Calculated properties

ordered TiNi₂In₀.₅Ga₀.₅ in #123 by HSE06 (remark: doubtful: it relaxed to a cell whose proportions differ from the given one's by over 8%) → lowest zone-centre optic mode frequency (negative when imaginary) 55.74 cm^-1
TiGeO₄ in #12 by WC → theoretical minimum direct energy gap 2.915 eV
Ac₂HfN₂S₂ in #139 by HSE06 → a 4.296 Å, length of lattice vector c 15.12 Å, calculated density 8.624 g/cm3, mean distance to the closest neighbouring atom 2.474 Å, shortest S–neighbor distance in the first coordination shell 2.627 Å, longest center-to-vertex distance in the S coordination polyhedron 2.627 Å
SrCd5Bi4 in P-3m1, -0.5% uniaxial strain along [11-20] by r2SCAN → a 4.763 Å, length of lattice vector c 15.85 Å, calculated density 7.953 g/cm3, mean distance to the closest neighbouring atom 3.052 Å, shortest Cd–neighbor distance in the first coordination shell 2.977 Å, longest center-to-vertex distance in the Cd coordination polyhedron 3.322 Å
tetragonal SrSnO3 in I4/mcm, -2.4% uniaxial strain along [110] by r2SCAN → V/N 13 Å³/atom; vs experiment: unstrained SrSnO3 (Pnma): volume 13.07 Å³/atom (diffraction)
La₂STeH₂ in #164, uniaxial strain ε = +2% along [11̄00] by PBEsol → E_strained − E_unstrained 2.939 meV per atom, tension-positive uniaxial stress 2.397 GPa
Lu₄Ge₃ in #220, at a pressure of 1.5 GPa by HSE06 → theoretical E_g 0.0 eV
SnAsO₄ in #119 by optB88-vdW → theoretical E_g 0.0 eV
Ta₂FeIr₂CoAl₂ in #115 by MACE-MPA-0 (machine-learned potential) (remark: doubtful: it relaxed to a cell whose proportions differ from the given one's by over 8%) → lowest zone-centre optic mode frequency (negative when imaginary) 90.26 cm^-1
ordered CdSe₀.₁₂₅Te₀.₈₇₅ in #25 by LAK → average electron effective mass 0.10 m₀
Nb₂NiSb in #11 by r2SCAN → mean bond length between the Sb site and its 2 nearest neighbours 2.454 Å
TiCoAgAl in #119 by HSE12s (remark: doubtful: it relaxed to a cell whose proportions differ from the given one's by over 8%) → V/N 15 Å³/atom
K₂LaYO₄ in #10 by optB88-vdW (remark: doubtful: it includes the strain energy of another functional's geometry) → E_form -3.1 eV/atom
pyrochlore La₂Sn₂O₇, uniaxial strain ε = -3% along [110] by PBEsol → E_strained − E_unstrained 9.022 meV per atom, tension-positive uniaxial stress -6.763 GPa
PtSSe in #156, at a pressure of 6 GPa by optB88-vdW → D(E) averaged from about 0.4 eV below to about 0.4 eV above E_F 0.246 states/eV per atom
SrTiN₂O₈ in #15, -3.6% (100) biaxial strain by CHGNet 0.3.0+D3(BJ) (machine-learned potential) → E_strained − E_unstrained 14.56 meV per atom, direction-averaged in-plane stress σ_ip (positive for tension) -5.949 GPa